HSE06@PBE predicts that a sheet of aluminum monoselenide (AlSe) (in-plane ε_xx = ε_yy = +1%) has a theoretical E_gap of 2.63 eV.
DFT-r2SCAN gives ScHfSb (P4/nmm, tetragonal) a theoretical E_gap of 0.00 eV.
DFT-PBEsol gives VHfS4 (I-4, tetragonal) (ferromagnetic (001) planes stacked antiferromagnetically) (remark: doubtful: the average over energy may be far from the value at the Fermi level itself, and can even change the other way) an electronic density of states near the Fermi level (within about 0.4 eV) of 0.522 states/eV per atom.
MACE-MPA-0 (machine-learned potential) gives W2Ir3Ru3 (P-3m1, trigonal) an elastic stiffness constant C44 of 167.7 GPa, a polycrystalline Poisson's ratio ν (Hill average) of 0.281, a polycrystalline P-wave velocity of 6.046 km/s, a transverse acoustic velocity v_T in polycrystalline form of 3.338 km/s and a θ_D from elastic constants of 452.8 K.
DFT-HSE06 gives strontium iron tungstate (Sr2FeWO6) (Fm-3m, cubic) (ferromagnetic order) (remark: doubtful: the run may have ended in a false, metastable or unconverged electronic or spin state) a largest local magnetic moment (spin contribution) of 0.000 μ_B. When Sr2FeWO6 (P21/c) is measured, the ordered moment is 3.86 μB (for Fe, 10 K, neutron powder diffraction).
r2SCAN+SOC gives NiRu (Pm-3m) (on the lattice of NiCu) a magnetic moment per atom of 0.00 μB per atom.
DFT-HSE06 predicts that TaWIrPt5 (Amm2) has a theoretical E_gap of 0.00 eV.
DFT (LDA) gives RhCo5 (C2/m, monoclinic) a magnetic moment per atom of 1.35 μB per atom.